Computed values

1. CrCoB in Pnma, #62: r²SCAN V/N 9.2 A^3/atom
2. ZrCuAl5 in P4/mmm, #123: r²SCAN V/N 16.6 A^3/atom
3. Ba2In4GaAl3 in P-4m2: r²SCAN V/N 26.7 A^3/atom
4. TiMo8 in I4/mmm, #139: r²SCAN V/N 15.6 A^3/atom
5. Ba2MgHfSe5 in Cmc2_1, #36: r²SCAN+rVV10 V/N 28.3 A^3/atom
6. Co3W(PO4)6 in P1, #1: r²SCAN+U V/N 13.1 A^3/atom
7. Na2MoO2F4 in P2_1/c, #14: r²SCAN V/N 14.1 A^3/atom
8. Rb4CePu3S8 in R-3m: r²SCAN+rVV10 V/N 28.7 A^3/atom
9. BaPb2MnCl8 in P2/m: r²SCAN+U+rVV10 V/N 30.0 A^3/atom
10. CaMg5Rh6 in Immm: r²SCAN V/N 15.5 A^3/atom
11. Nb7Co6 μ phase: r²SCAN V/N 14.4 A^3/atom
12. Ta4Ru5Ga in P4/mmm, #123: r²SCAN V/N 15.3 A^3/atom
13. La3YCu2 in Pmc2_1, #26: r²SCAN V/N 27.4 A^3/atom
14. Ta3SiS6 in P63/mcm: r²SCAN V/N 18.7 A^3/atom
15. KCoNpN3 in P-1, #2: r²SCAN V/N 16.9 A^3/atom
16. NiPd4Zn5 in P4/mmm, #123: r²SCAN V/N 13.5 A^3/atom
17. C7H7ClO2S in P2_1/c, #14: r²SCAN+rVV10 V/N 10.6 A^3/atom
18. La4Au in I4/m, #87: r²SCAN V/N 34.0 A^3/atom
19. LaY3Mg4 in P4/mmm: r²SCAN V/N 28.6 A^3/atom
20. C11H16O3 in C2221: r²SCAN+rVV10 V/N 7.6 A^3/atom
21. Cs4NaNp3O12 in Immm, #71: r²SCAN V/N 17.5 A^3/atom
22. Pd2AsO4 in P-1, #2: r²SCAN V/N 13.1 A^3/atom
23. SrZnIn in P-6m2: r²SCAN V/N 27.4 A^3/atom
24. SrCa2Ir in Cmcm, #63: r²SCAN V/N 31.1 A^3/atom
25. Sc5IrAu4 in P4/mmm: r²SCAN V/N 18.8 A^3/atom
26. Na2CuBr4 in C2/m, #12: r²SCAN+rVV10 V/N 27.1 A^3/atom
27. C5H5CuN3O6 in C2/c, #15: r²SCAN+rVV10 V/N 10.3 A^3/atom; vs lab value: volume = 10.86 Å³/atom (293 K, diffraction)
28. Ag3Pd3RhO8 in P-1: r²SCAN V/N 13.9 A^3/atom
29. NiPt3Cu2 in P4/mmm, #123: r²SCAN V/N 13.4 A^3/atom
30. Hf5Fe4In in P4/mmm: r²SCAN V/N 16.8 A^3/atom
31. TiRhAu4 in Cm, #8: r²SCAN V/N 16.7 A^3/atom
32. Ca2Y2Au3 in R-3m, #166: r²SCAN V/N 26.2 A^3/atom